revPBE+D3 gives Pt3Ta (P2_1/m) an energy of formation of -0.7 eV per atom.

r²SCAN+D3 gives marcasite-type As2Os an energy of formation of -0.3 eV per atom.

When ClInS4Sb2 (C2/m) is measured, the band gap is 1.8 eV (UV-vis diffuse reflectance). LC-ωPBE gives ClInS4Sb2 (C2/m) (structure from r2SCAN with the rVV10 vdW correction) a calculated least direct gap of 6.57 eV.

Measurements on AuITe (P21/c) find a volume of 32.36 Å³/atom (diffraction). r²SCAN+D4 predicts that AuITe (P2_1/c) has a volume of 34 Å³ per atom.

revPBE+D3 predicts that Na2Ti3O7 (P21/m) (remark: the highest of several in any direction) has a LO phonon at Γ of 941 cm⁻¹.

In the lab, OsSb2 (Pnnm) shows a volume of 20.95 Å³/atom (diffraction). vdW-DF2 predicts that osmium diantimonide (OsSb2) (Pnnm) has a volume of 24 Å³ per atom.

MS2 predicts that spinel iron chromite has a spin moment of Fe of 3.15 μB and a spin moment of Cr of 2.36 μB.

Measurements on B4C (trigonal, R-3m) find a refractive index of 3.231 (at 589 nm). DFT-HSE06 predicts that boron carbide (B4C) (Cm) (remark: of the electrons alone, at long wavelengths) has a refractive index of 2.55 and a birefringence of 0.0347.

In experiments on USi2 (I41/amd), a = 3.98 Å (X-ray diffraction). DFT-r2SCAN gives uranium disilicide (USi2) (I4_1/amd) a lattice constant a of 3.949 Å and a lattice constant c of 14.396 Å.

Experimentally, Sn2P2Se6 (P21/c) has a = 6.81, b = 7.679, c = 11.706 Å (diffraction structure determination, on the paper's own axes). revPBE gives tin selenohypodiphosphate (Sn2P2Se6) (P2_1/c) (remark: it relaxed far from the starting structure) a lattice constant a of 7.022 Å, a lattice constant b of 8.133 Å, a lattice constant c of 12.399 Å and a cell angle β of 122.75 degrees.

In the lab, Cd3As2 (I41/acd) shows a = 12.67, c = 25.48 Å (α, body-centered tetragonal, single crystal, X-ray Weissenberg photographs). BEEF-vdW gives alpha-cadmium arsenide (I4_1/acd) a lattice constant a of 12.994 Å and a lattice constant c of 26.197 Å.

r²SCAN+D4 predicts that perovskite YTiO3 (Pnma) has an isotropic shear modulus of 85.1 GPa, an isotropic Young's modulus of 223 GPa, an isotropic Poisson's ratio of 0.311, an elastic constant C11 of 324 GPa, an elastic constant C12 of 154 GPa and an elastic constant C13 of 166 GPa.